Simulation summary

Crystal; Symmetry; System; Theory; VBM depth below vacuum [eV]; measured
Bi12TiO20; I23; (310) surface, ending in Bi (out of Bi2O3) over half a plane of O, 3 O, half a plane of O, O, BiO3 (out of Bi2O3) and Bi2O, from the bulk band edges; r2SCAN meta-GGA; 5.3; -
tin(II) iodide(001) surface; C2/m; outermost layer half a layer of Sn, subsurface I, from the bulk band edges; r²SCAN+rVV10; 5.3; SnI2 (C2/m): ionisation energy = 5.64 eV (film, UPS)
CrO2F2; P21/c; (100) surface, ending in O over O and Cr, from the bulk band edges; HSE06 hybrid DFT; 10.0; -
zirconium tetrachloride(100) surface; P2/c; outermost layer Cl, subsurface Cl and Zr, from the bulk band edges; r²SCAN+rVV10; 8.2; -
ZnTa2O6; P42/mnm; (001) surface, ending in half a plane of ZnO2 over Ta, from the bulk band edges; HSE06 hybrid DFT; 7.8; -
ordered Cs0.4Li0.6I(010) surface; C2/m; outermost layer Cs2Li3I5, subsurface Cs2Li3I5, from the bulk band edges; r²SCAN+rVV10; 5.8; -
4H-tin disulfide(0001) surface; P6_3mc; outermost layer S, subsurface Sn, from the bulk band edges; HSE06 hybrid DFT; 7.3; SnS2 (P-3m1): ionisation energy = 6.54 eV
Cu2CaO4(010) surface; Pmna; outermost layer half a layer of O, subsurface Cu, from the bulk band edges; r2SCAN meta-GGA; 7.8; -
RhInCa2O6(001) surface; P2_1/c; outermost layer O, subsurface Ca2O, from the bulk band edges; HSE06 hybrid DFT; 5.0; -
NbMgF6(100) surface; C2/m; outermost layer half a layer of F, subsurface 2 F and MgNb, from the bulk band edges; r2SCAN meta-GGA; 5.3; -
La4O4Se2S(100) surface; Amm2; outermost layer half a layer of LaO, subsurface Se, from the bulk band edges; HSE06 hybrid DFT; 5.1; -
Ba2Pd(PO4)2; C2/m; (20-1) surface, ending in Ba over O, from the bulk band edges; HSE06 hybrid DFT; 5.3; -
NiCuF4(001) surface; P2_1/c; outermost layer F, subsurface F and CuNi, from the bulk band edges; HSE06 hybrid DFT; 8.9; -
ordered Mg0.5Cd0.5Se(11-20) surface; R3m; outermost layer MgCdSe2, subsurface MgCdSe2, from the bulk band edges; HSE06 hybrid DFT; 6.4; -
zirconium tungsten phosphate(010) surface; Pbcn; outermost layer 2 O, subsurface 2 O (out of WO2), W (out of WO2) and 2 P, from the bulk band edges; r2SCAN meta-GGA; 10.3; -
NaN3; R-3m; (01-12) surface, ending in N over NaN, from the bulk band edges; r2SCAN meta-GGA; 5.5; -
BeZnSi2P4; I-4; (001) surface, ending in half a plane of ZnSi over 2 P, from the bulk band edges; r2SCAN meta-GGA; 4.9; -
WMnSrBaO6(110) surface; F-43m; outermost layer 2 O, subsurface BaSrMnWO2, from the bulk band edges; HSE06 hybrid DFT; 5.6; -
monoclinic strontium metaniobate(012) surface; -; outermost layer 2 O, subsurface SrO2, from the bulk band edges; r2SCAN meta-GGA; 6.5; -
BaMg2(PO4)2; R-3; (01-15) surface, ending in O over O, from the bulk band edges; r2SCAN meta-GGA; 7.9; -
Na2MnN4H8(010) surface; P2_1/c; outermost layer half a layer of H, subsurface H, H, N, H, N, Na, H, Mn, N, NaH, H, N, H, H, N, H, NaH, N, Mn, H, Na, N, H, N, H, H, 2 H and H, from the bulk band edges; HSE06 hybrid DFT; 4.3; -
vanadium pentafluoride(001) surface; Pnma; outermost layer F, subsurface F and 2 F, from the bulk band edges; HSE06 hybrid DFT; 11.8; -
NaCuSO4F(110) surface; C2/c; outermost layer O, subsurface Na, from the bulk band edges; r2SCAN meta-GGA; 7.1; -
lithium orthoniobate(011) surface; P2/c; outermost layer Li2O, subsurface O, from the bulk band edges; r2SCAN meta-GGA; 6.6; -
thallium tetrafluoroborate(100) surface; Pnma; outermost layer F (out of BF3), subsurface BF2 (out of BF3), TlF, TlF, BF3, BF3 and TlF, from the bulk band edges; HSE06 hybrid DFT; 9.4; -
MgCs3H5(110) surface; I4/mcm; outermost layer half a layer of Cs2H2, subsurface Cs, from the bulk band edges; r2SCAN meta-GGA; 3.3; -
ordered Sr0.8Ca0.2O(110) surface; I4/m; outermost layer SrO, subsurface SrO, from the bulk band edges; HSE06 hybrid DFT; 4.6; -
zinc-blende gallium antimonide(110) surface; F-43m; outermost layer GaSb, subsurface GaSb, from the bulk band edges; r²SCAN+rVV10; 4.7; ionisation energy = 4.76 eV (single crystal, (110) face, photoelectric threshold)
Sr2CaWO6; P21/c; (001) surface, ending in O over 2 Sr, from the bulk band edges; r2SCAN meta-GGA; 4.8; -
Ge4Se3S; Pmn21; (110) surface, ending in GeS over GeSe, from the bulk band edges; r2SCAN meta-GGA; 4.8; -
AlKH4P4O14(010) surface; P-1; outermost layer half a layer of KH2, subsurface O, from the bulk band edges; r²SCAN+rVV10; 6.6; -
skutterudite Co2Ge3S3(10-11) surface; -; outermost layer GeS2, subsurface Ge, from the bulk band edges; r2SCAN meta-GGA; 4.7; -